Simulation summary

DFT-r2SCAN run on Zn2SSe (space group Pmm2) finished: computed maximum bandgap in the neighbourhood of the Fermi energy = 2.167 eV, computed HOMO-LUMO energy gap ΔEHL = 2.167 eV
r2SCAN0 run on In2Al4As3Sb3 (space group No. 156), substitutional bismuth impurity at the antimony site (site 3 of 3), 1-in-12 replacement finished: computed maximum bandgap in the neighbourhood of the Fermi energy = 1.091 eV, computed HOMO-LUMO energy gap ΔEHL = 1.091 eV
DFT (LDA) run on KTlTe5 (potassium thallium telluride) (space group No. 8), substitutional cesium impurity at the potassium site, 1-in-4 replacement finished: computed HOMO-LUMO energy gap ΔEHL = 0.068 eV
vdW-DF3-opt2 run on YTaO4 (yttrium tantalum oxide) (space group No. 31), (1 0 0) facet, 8.9 Å slab finished: computed smallest direct gap = 3.171 eV; vs measured: bulk YTaO4 (C2/c): band gap 5.0 eV (transmittance)
PET-MAD-S 1.6 (machine-learned potential) run on Mo3Al8 (space group C2/m), (100) surface, 13.5 Å film finished: surface energy σ = 2.42 J m-2
DFT-HSE06 run on MgTiF6 (magnesium titanium fluoride) (space group No. 148), substitutional zirconium impurity at the titanium site, 1-in-4 replacement (remark: doubtful: it includes the strain energy of another functional's geometry) finished: substitutional energy = -1.48 eV
DFT-HSE06 run on HfGe (hafnium germanide) (space group No. 225), (0 0 1) facet, 10.7 Å slab (remark: doubtful) finished: vacuum work function = 4.40 eV
DFT-r2SCAN run on rhombohedral LaAlO3, substitutional niobium impurity at the aluminum site, 1-in-8 replacement finished: lattice constant a = 5.451 Å, lattice parameter c = 13.16 Å, average nearest-neighbor distance at the 6-coordinate dopant site = 2.065 Å, relative change in volume per atom = 3.474 %
DFT-r2SCAN run on Ru2IrSi3 (space group P4/mmm), neutral Ru vacancy, 24-atom cell, from the pure elements finished: E_f = 1.50 eV
DFT-PBEsol run on Sr2CdPAs (space group Cmc21) finished: electron effective mass = 0.13 m_e
DFT-r2SCAN run on Ir2Ni (space group I4/mmm), (110) surface, 9.5 Å film finished: nearest-neighbor distance averaged over all atoms = 2.533 Å, slab thickness between the outermost nuclei = 7.465 Å, shortest interatomic distance d_min = 2.514 Å
DFT-r2SCAN run on intermetallic Ir2PdZn4 (space group No. 139) finished: density of states N(E) averaged over approximately EF ± 0.4 eV = 0.232 states/eV per atom